Calculated properties

| crystal | symmetry | system | lab value | theory | result |
|---|---|---|---|---|---|
| orthorhombic Gd₂TiO₅ | - | - | - | Boltzmann equation in r2SCAN | ratio of coherence conductivity κ_c to total lattice thermal conductivity κ_L at room temperature (BTE with the r2SCAN functional) 8.00 %; average frequency-normalised phonon linewidth at room temperature (Boltzmann transport, r2SCAN) 2.20 % |
| tetragonal CaMnF₄ | I4₁/a, tetragonal | - | - | HSE06 | theoretical lowest direct bandgap 6.09 eV |
| MoMn3B4 | Cmc21 | - | - | r2SCAN | formation energy per atom -0.43 eV atom⁻¹ |
| cubic Al₃Si | Pm3̄m, cubic | spin-orbit: if heavy | - | linear response in r2SCAN | λ_ep (r2SCAN, with any SOC correction) 0.73 |
| Tb2Hf2O7 | Fd-3m | temperature: 300 | - | Boltzmann equation in r2SCAN | r2SCAN average phonon linewidth-to-frequency ratio at room temperature 14.3 % |
| tetragonal ReGaSi | I4mm, tetragonal | - | - | r2SCAN | volume per atom 13.6 Å³/atom |
| cubic TaN | - | - | TaN (P6/mmm): volume = 11.31 Å³/atom (diffraction) | r2SCAN | volume per atom 10.6 Å³/atom |
| monoclinic Mg₂GaO₂(BO₃) | C2/c, monoclinic | - | - | r2SCAN | volumetric mass density 4.08 g/cm3; atomisation energy per atom 5.59 eV atom⁻¹ |